Calculated properties

Q: What does PBEsol give for B2 WMo (Pm-3m)?
A: The C44 is 130.1 GPa, the Hill-averaged Poisson ratio is 0.296, the isotropic aggregate V_P is 5.764 km/s, the S-wave velocity of the polycrystalline material is 3.105 km/s and the Debye temperature from elastic constants is 413.7 K.

Task: estimate the PBE result for CaCd (Pm-3m, #221) (using the SrCd cell parameters).
Answer: C44 15.52 GPa, orientationally averaged unscreened plasma frequency 5.645 eV, bulk resistivity × MFP, directional mean 12.13 10⁻¹⁶ Ω m², Hill-averaged Poisson ratio 0.154, isotropic aggregate V_P 2.845 km/s and S-wave velocity of the polycrystalline material 1.820 km/s

Q: What does PET-MAD-S 1.6 (machine-learned potential) give for YScGaN3 (P3m1, #156)?
A: The C44 is 84.25 GPa, the Hill-averaged Poisson ratio is 0.307, the isotropic aggregate V_P is 7.166 km/s, the S-wave velocity of the polycrystalline material is 3.780 km/s and the Debye temperature from elastic constants is 554.0 K.

Task: estimate the PET-OMat-S (machine-learned potential) result for AgCuTi (P3m1).
Answer: C44 41.53 GPa, Hill-averaged Poisson ratio 0.359, isotropic aggregate V_P 4.361 km/s, S-wave velocity of the polycrystalline material 2.043 km/s and Debye temperature from elastic constants 273.7 K

Q: What does PET-OMAD-S (machine-learned potential) give for TaNbC2 (P-4m2, #115)?
A: The C44 is 77.81 GPa, the Hill-averaged Poisson ratio is 0.368, the isotropic aggregate V_P is 5.837 km/s, the S-wave velocity of the polycrystalline material is 2.670 km/s and the Debye temperature from elastic constants is 373.4 K.

Task: estimate the PBEsol result for rock-salt scandium monosulfide (Fm-3m, #225) (external pressure of 7.5 GPa).
Answer: C44 37.64 GPa, Hill-averaged Poisson ratio 0.288, isotropic aggregate V_P 7.681 km/s, S-wave velocity of the polycrystalline material 4.192 km/s and Debye temperature from elastic constants 552.0 K

Q: What does SevenNet-0 (machine-learned potential) give for InBN2 (P-4m2, #115)?
A: The C44 is 39.94 GPa, the Hill-averaged Poisson ratio is 0.348, the isotropic aggregate V_P is 6.346 km/s, the S-wave velocity of the polycrystalline material is 3.065 km/s and the Debye temperature from elastic constants is 471.0 K.

Task: estimate the PET-OMat-S (machine-learned potential) result for BGa2AlN4 (P-42m).
Answer: C44 179.9 GPa, Hill-averaged Poisson ratio 0.227, calculated Vickers hardness (empirical relation) 21.13 GPa, isotropic aggregate V_P 8.965 km/s, S-wave velocity of the polycrystalline material 5.329 km/s and Debye temperature from elastic constants 820.1 K

Q: What does PET-OMAD-S (machine-learned potential) give for TiAl3-type NbGa3?
A: The C44 is 61.07 GPa, the Hill-averaged Poisson ratio is 0.263, the isotropic aggregate V_P is 5.144 km/s, the S-wave velocity of the polycrystalline material is 2.917 km/s and the Debye temperature from elastic constants is 387.6 K.

Q: What does PBEsol give for Si2GeSn (P-4m2) (-0.5% biaxial strain in the (001) plane)?
A: The C44 is 55.84 GPa, the E(ε) − E(0) is 0.468 meV/atom, the average in-plane normal stress (+ tensile, − compressive) is -0.638 GPa, the Hill-averaged Poisson ratio is 0.236, the isotropic aggregate V_P is 5.553 km/s and the S-wave velocity of the polycrystalline material is 3.264 km/s.

Q: What does PET-OMAD-S (machine-learned potential) give for TaHfC2 (R-3m, #166)?
A: The C44 is 211.1 GPa, the Hill-averaged Poisson ratio is 0.238, the isotropic aggregate V_P is 5.985 km/s, the S-wave velocity of the polycrystalline material is 3.511 km/s and the Debye temperature from elastic constants is 513.3 K.

Task: estimate the PET-OMAD-S (machine-learned potential) result for rhombohedral sodium niobium oxide (R3c, #161).
Answer: C44 40.95 GPa, highest Gamma-point phonon wavenumber of the calculated cell 888.2 cm-1, Hill-averaged Poisson ratio 0.296, isotropic aggregate V_P 6.314 km/s, S-wave velocity of the polycrystalline material 3.402 km/s and Debye temperature from elastic constants 494.0 K

Task: estimate the PET-OMAD-S (machine-learned potential) result for CdZn2S3 (I-4m2, #119).
Answer: C44 36.94 GPa, Hill-averaged Poisson ratio 0.329, isotropic aggregate V_P 4.854 km/s, S-wave velocity of the polycrystalline material 2.450 km/s and Debye temperature from elastic constants 296.8 K

Q: What does PET-OMat-S (machine-learned potential) give for NiPd (I41/amd, #141)?
A: The C44 is 80.78 GPa and the Hill-averaged Poisson ratio is 0.357.

Q: What does MACE-MPA-0 (machine-learned potential) give for TaTiW2 (P4/mmm, #123)?
A: The C44 is 56.13 GPa, the Hill-averaged Poisson ratio is 0.360, the isotropic aggregate V_P is 4.393 km/s, the S-wave velocity of the polycrystalline material is 2.055 km/s and the Debye temperature from elastic constants is 270.1 K.

Q: What does PBEsol give for chalcopyrite copper aluminum sulfide (I-42d, #122)?
A: The C44 is 49.57 GPa, the Hill-averaged Poisson ratio is 0.325, the isotropic aggregate V_P is 6.248 km/s, the S-wave velocity of the polycrystalline material is 3.180 km/s and the Debye temperature from elastic constants is 404.3 K.

Task: estimate the PET-OMAD-S (machine-learned potential) result for NbVB (P3m1) (remark: doubtful: the cell is unstable against strain in DFT).
Answer: C44 67.93 GPa, Hill-averaged Poisson ratio 0.310, isotropic aggregate V_P 6.435 km/s, S-wave velocity of the polycrystalline material 3.376 km/s and Debye temperature from elastic constants 480.1 K

Task: estimate the PET-OMAD-S (machine-learned potential) result for Cs2PdC2 (P-3m1, #164).
Answer: C44 3.03 GPa and Hill-averaged Poisson ratio 0.337

Q: What does PBEsol give for Hg2Ge (Fm-3m, #225)?
A: The C44 is 1.19 GPa and the Hill-averaged Poisson ratio is 0.476.

Q: What does PET-MAD-S 1.6 (machine-learned potential) give for magnesium germanium nitride (R3m, #160)?
A: The C44 is 64.26 GPa, the Hill-averaged Poisson ratio is 0.251, the isotropic aggregate V_P is 7.491 km/s, the S-wave velocity of the polycrystalline material is 4.321 km/s and the Debye temperature from elastic constants is 624.9 K.

Task: estimate the r2SCAN result for B2 CoGa (Pm-3m).
Answer: C44 124.9 GPa, orientationally averaged unscreened plasma frequency 4.068 eV, bulk resistivity × MFP, directional mean 15.78 10⁻¹⁶ Ω m², Hill-averaged Poisson ratio 0.319, isotropic aggregate V_P 5.813 km/s and S-wave velocity of the polycrystalline material 2.995 km/s

In the lab, MgSiO3 (R-3) at ambient pressure shows a C44 of 104 GPa (single crystal, Brillouin spectroscopy at room conditions). In the lab, MgSiO3 (akimotoite, R-3) at ambient pressure shows a Poisson's ratio of 0.24. In the lab, MgSiO3 (ilmenite, R-3) shows a longitudinal speed of sound of 10.11 km/s (298 K, isotropic aggregate (VRH)). In the lab, MgSiO3 (ilmenite, R-3) at ambient pressure shows a transverse speed of sound of 5.89 km/s (298 K, isotropic average from elastic moduli) and a Debye temperature of 943 K (from elastic constants, from room-temperature mean sound velocity).
Task: estimate the PET-OMAD-S (machine-learned potential) result for akimotoite (magnesium metasilicate) (external pressure of 6 GPa).
Answer: C44 116.5 GPa, Hill-averaged Poisson ratio 0.250, isotropic aggregate V_P 10.21 km/s, S-wave velocity of the polycrystalline material 5.891 km/s and Debye temperature from elastic constants 950.6 K

Task: estimate the MACE-MPA-0 (machine-learned potential) result for Ta2Mo2CN (I-4m2, #119).
Answer: C44 72.45 GPa, Hill-averaged Poisson ratio 0.350, isotropic aggregate V_P 5.045 km/s, S-wave velocity of the polycrystalline material 2.422 km/s and Debye temperature from elastic constants 347.5 K

Q: What does PBEsol give for chalcopyrite lithium indium telluride?
A: The C44 is 14.91 GPa, the highest Gamma-point phonon wavenumber of the calculated cell is 328.5 cm-1, the Hill-averaged Poisson ratio is 0.325, the isotropic aggregate V_P is 2.874 km/s, the S-wave velocity of the polycrystalline material is 1.463 km/s and the Debye temperature from elastic constants is 153.1 K.